DFT results

| compound | space group | system | functional | remark | calculated band gap [eV] | observed |
|---|---|---|---|---|---|---|
| hafnium nitride chloride (HfNCl) | No. 59 | free-standing 2D crystal, 1-layer | PBE0@PBE | - | 4.04 | bulk HfNCl (β, R-3m): band gap 3.5 eV (indirect, approximate) |
| cesium hexachloroiridate(IV) (Cs₂IrCl₆) | No. 225 | - | DFT-PBEsol | - | 0.00 | - |
| zinc-blende gallium arsenide | - | (110) face, d_slab = 10.2 Å | DFT-PBE | - | 0.84 | bulk GaAs (zincblende, F-43m): band gap 1.42 eV (300 K, spectroscopic ellipsometry) |
| ordered Sn₂.₅Ge₂.₅H₂ | - | free-standing 2D crystal, F-terminated in place of the outermost H | optB88-vdW | - | 0.00 | - |
| ferroelectric orthorhombic zirconium dioxide | - | (100) face, d_slab = 7.9 Å | DFT-PBEsol | doubtful: a label or description may not fit the structure that was computed | 3.59 | ZrO2 (phase not stated): band gap 5.8 eV (gate oxide) |
| zinc-blende GaP | F-43m | - | WC | - | 1.52 | band gap 2.27 eV |
| WC-type niobium nitride | - | - | hybrid DFT (HSE06) | - | 0.00 | NbN (δ, cubic, Fm-3m): band gap 0 eV (a metal, no gap) |
| RuSeTe | No. 31 | - | hybrid DFT (HSE06) | - | 1.35 | - |